First-principles data

Crystal  Symmetry  Case  expt.  Method  Remark  Result
TaCo2Ni  I-4m2  -  -  DFT-HSE06  -  total magnetic moment per atom 0.63 Bohr magnetons per atom
AuCl3  P21/c  +1% biaxial strain in the (001) plane  unstrained AuCl3 (P21/c): volume = 26.81 Å³/atom (diffraction)  rev-vdW-DF2  -  volume per atom 26.1 A^3/atom
HfAg5  P4/mmm  -  -  DFT (LDA)  -  D(E) averaged from about 0.2 eV below to about 0.2 eV above EF 0.469 states/eV per atom
Ba₂AlNbO₆  Fm3̄m  -  -  DFT-r2SCAN  -  volume per atom 12.7 A^3/atom
CaCdMg₄Cu₄  P1̄  -  -  DFT-HSE06  -  E_f -0.04 eV per atom
Ag₂IrBr₆  Fm3̄m  cell parameters taken from K₂IrBr₆  -  DFT-r2SCAN  -  D(E) averaged from about 0.2 eV below to about 0.2 eV above EF 0.808 states/eV per atom
eta-AuSn4  Ccce  -  AuSn4 (Aea2): formation enthalpy = -39.5 kJ/mol (by solution calorimetry)  DFT-HSE06  -  E_f -0.01 eV per atom
Fe2RuNi2Cu  C2  spins parallel  -  DFT-r2SCAN  -  D(E) averaged from about 0.4 eV below to about 0.4 eV above EF 0.879 states/eV per atom; DOS spin polarization near EF -16.80 %; maximum local spin moment 3.063 μB
CoSn₄  P4/nbm  -0.5% equibiaxial strain in (001)  -  DFT-r2SCAN  -  volume per atom 22.8 A^3/atom
HoNi₄Zn₄Al₄  I4/mmm  -  -  DFT-PBE  -  lattice parameter a 8.617 angstrom; c-axis lattice parameter 4.970 angstrom
TiTa₂Ge₆  C222  ε = +2.4% along [001], all other strain components zero  -  BEEF-vdW  doubtful  total energy per atom referenced to zero strain 9.199 meV atom⁻¹
Ta₈Co₂AlGa  P422  (001) biaxial strain, ε∥ = -3%, ε⊥ = 0  -  DFT-PBEsol  -  D(E) averaged from about 0.4 eV below to about 0.4 eV above EF 0.753 states/eV per atom; total energy per atom referenced to zero strain 48.16 meV atom⁻¹; average of the two in-plane principal stresses (tension taken as positive) -17.14 GPa
Ti₂WCr₂Mo  C2/m  cell parameters taken from Zr₂WCr₂Mo  -  rVV10  -  computed Eg 0.00 eV
GaVO₄  Cmcm  uniaxial strain ∥ [100]: +1.5%  -  DD-RSH-CAM  -  computed Eg 6.27 eV
ZrIr₇  Fm3̄m  -  -  GFN1-xTB (tight binding)  -  B0 174 GPa
GeCl₂Br₂  C2/c  -  -  HSE06+D3  -  shortest center-to-vertex distance in the Cl coordination polyhedron 2.120 angstrom; longest Cl bond length in the first coordination shell 2.120 angstrom
CdHgZnSe₃  P3m1  -  -  DFT-PBEsol  -  B0 54 GPa
In₄GaB₂Sb₇  Imm2  -  -  r²SCAN+rVV10  doubtful: it includes the strain energy of another functional's geometry  E_f 0.10 eV per atom
BaCu3O4  Pm-3n  -  -  DFT (LDA)  -  D(E) averaged from about 0.4 eV below to about 0.4 eV above EF 0.639 states/eV per atom
CoPt₆Sn  P4/mmm  -  -  PET-OMat-S (machine-learned potential)  without LO-TO splitting  maximum zone-center phonon frequency (no LO-TO splitting) 185 cm^-1
C40 NbSi2  P6222  +1.5% biaxial strain in the (10-10) plane  -  PET-OMat-S (machine-learned potential)  -  total energy per atom referenced to zero strain 7.958 meV atom⁻¹; average of the two in-plane principal stresses (tension taken as positive) 5.631 GPa
AsSe2  R-3m  -  -  rVV10  -  D(E) averaged from about 0.2 eV below to about 0.2 eV above EF 0.735 states/eV per atom
CCl₃F₃Si  C2/m  -  -  DFT (LDA)  -  mh* (harmonic average over directions) 2.060 m_0
ZrPd₄Au₄  I4/mmm  -  -  DFT-r2SCAN  -  D(E) averaged from about 0.2 eV below to about 0.2 eV above EF 0.247 states/eV per atom
Tl₂PdF₃Br  Amm2  strained +4.5% in shear between [001] and [100]  -  vdW-DF-cx  -  computed Eg 1.03 eV
Ta2WCo9  R3m  -  -  EAM (force field)  -  C44 50.74 GPa; Poisson's ratio (Voigt–Reuss–Hill average) 0.395; longitudinal wave speed cL in a polycrystal 4.762 km/s; transverse sound velocity vt of the polycrystalline aggregate 1.983 km/s; θD^el 289.9 K
Pd₃Fe₂Co  Cm  -  -  BEEF-vdW  -  total magnetic moment per atom 1.40 Bohr magnetons per atom
SnGe₂SeTe₂  Cm  uniaxial strain ∥ [010]: +0.75%  -  DFT (LDA)  -  volume per atom 26.2 A^3/atom
AgAu₅In₄Sb₄  P1̄  +1% equibiaxial strain in (100)  -  DFT-PBEsol  -  volume per atom 23.6 A^3/atom
NbRu₂Ni₃Al₄  P4mm  -  -  DFT (LDA)  doubtful: it includes the strain energy of another functional's geometry  E_f -0.57 eV per atom
Cs₂KYBr₆  Fm3̄m  +1.2% equibiaxial strain in (001)  -  GW (G0W0 from HSE06)  -  computed Eg 6.93 eV
TaAg  P4/nmm  cell parameters taken from TaPd  -  DFT-HSE06  -  D(E) averaged from about 0.2 eV below to about 0.2 eV above EF 0.689 states/eV per atom; avg. Fermi velocity vF 4.819 10⁵ m/s